Computed values

Formula, Space group, Case, Method, Remark, Result, experiment
triclinic C₄H₆O₂S₂, "P1̄, No. 2", -, r2SCAN+D3(BJ), doubtful, hole mass (harmonic mean over directions) 5.775 m_e, -
tetragonal CoFe₆Ni₇, "P4/mmm, No. 123", -, PET-OMat-S (machine-learned potential), -, bulk modulus 174 GPa, -
tetragonal La₂Y₂In₂O, "I4/mmm, No. 139", -, HSEsol, -, calculated band gap 0.00 eV, -
Co4Cu5Ni, P2/m, +0.8% uniaxial strain along [100], r²SCAN, -, "density of states within about 0.2 eV of the Fermi level 0.652 states/eV per atom; spin polarisation near the Fermi level -54.98 %; largest spin moment on one atom 1.930 μB; energy relative to the unstrained cell 0.440 meV/atom; uniaxial stress, positive in tension 1.669 GPa", -
orthorhombic CuNiO₂, "Pmmm, No. 47", "+1% [010] uniaxial strain, lateral dimensions fixed", r²SCAN, -, calculated band gap 0.00 eV, "CuNiO2 (phase not stated): band gap = 2.4 eV (sol-gel film, grain size 115 nm)"
tetragonal MnSnGe, "I4mm, No. 107", -, WC, -, formation energy 0.13 eV/atom, -
rhombohedral In₃GaTe₂Se₂, "R3m, No. 160", -, HSE06+D3, -, lattice constant a 4.112 Å; lattice constant c 52.41 Å; density 5.369 g/cm³; mean distance to the nearest neighbour 2.698 Å; shortest distance from Ga to its first shell of neighbours 2.577 Å; longest distance from Ga to its first shell of neighbours 2.635 Å, -
C14H14N4O6, P-1, -, HISS, -, calculated smallest direct gap 4.265 eV, -
tetragonal NpSe₂, "P4/nmm, No. 129", -, r²SCAN, -, net magnetic moment 1.30 μB/atom, -
wurtzite ZnS, P63mc, +2.4% shear strain between [1-100] and [11-20], PET-OMAD-S+D3(BJ) (machine-learned potential), -, energy relative to the unstrained cell 1.105 meV/atom; shear stress 0.800 GPa, -
orthorhombic Re₅Ga, "Cmmm, No. 65", -, HSE06, -, density of states within about 0.2 eV of the Fermi level 0.627 states/eV per atom, -
chalcopyrite MgSiP₂, -, -0.5% uniaxial strain parallel to [100], r²SCAN, -, onset of strong absorption (10 per μm) 3.100 eV; reflectance at 589 nm 27.19 %; refractive index at 589 nm 3.179; extinction coefficient at 589 nm 0.002; refractive index at 193 nm 1.833; extinction coefficient at 193 nm 2.473, -
rhombohedral Sc₆MnZnN₂, "R32, No. 155", -, PBEsol, -, volume 16.4 Å³/atom, -
trigonal Ti₃Pt₂NiGe₃, "P3m1, No. 156", -, PET-OMat-S+D3(BJ) (machine-learned potential), -, volume 16.5 Å³/atom, -
cubic PdP₂, "Pa3̄, No. 205", in the NiP₂ lattice, PBEsol, -, Poisson's ratio (Hill average) 0.343; longitudinal speed of sound in a polycrystal 8.280 km/s; transverse speed of sound in a polycrystal 4.049 km/s; elastic Debye temperature 574.4 K, -
tetragonal TiMn₂Pt, "P4/mmm, No. 123", up-up-down-down spin configuration, PBEsol, -, calculated band gap 0.00 eV, -
trigonal Zr₃Pt₂NiGe₃, "P3m1, No. 156", "under biaxial strain of +1% in the (112̄0) plane, other dimensions fixed", PBEsol, doubtful, mean electron effective mass 1.13 m_e, -
tetragonal Rh₂CoBi, "I4/mmm, No. 139", spin-parallel state, LDA, -, net magnetic moment 0.50 μB/atom, -
TaW6Ru, P4/mmm, -, HSE12s, -, volume 15.7 Å³/atom, -
trigonal VPtSSe₃, "P3m1, No. 156", -, LDA, -, net magnetic moment 0.20 μB/atom, -
monoclinic CdClI, "C2/m, No. 12", -, r2SCAN+D3(BJ), -, formation energy -1.16 eV/atom, -
GaBN2, P-4m2, +2% uniaxial strain along [110], r²SCAN, doubtful: the result may have an error that comes from the set-up or the analysis, mean electron effective mass 0.46 m_e, -
MgRhCo2C, P4/mmm, -, PBEsol, -, formation energy -0.16 eV/atom, -
orthorhombic Bi₂Se₃, -, (001) plane strained biaxially by -1.5%, r²SCAN, -, lattice constant a 12.17 Å; lattice constant b 4.074 Å; lattice constant c 11.74 Å; density 7.469 g/cm³; mean distance to the nearest neighbour 2.767 Å; shortest distance from Se to its first shell of neighbours 2.715 Å, "Bi2Se3 (Pnma): a = 11.83, b = 4.09, c = 11.62 Å (diffraction, on the paper's own axes); unstrained Bi2Se3 (hexagonal, R-3m): density = 7.5 g/cm³ (298 K)"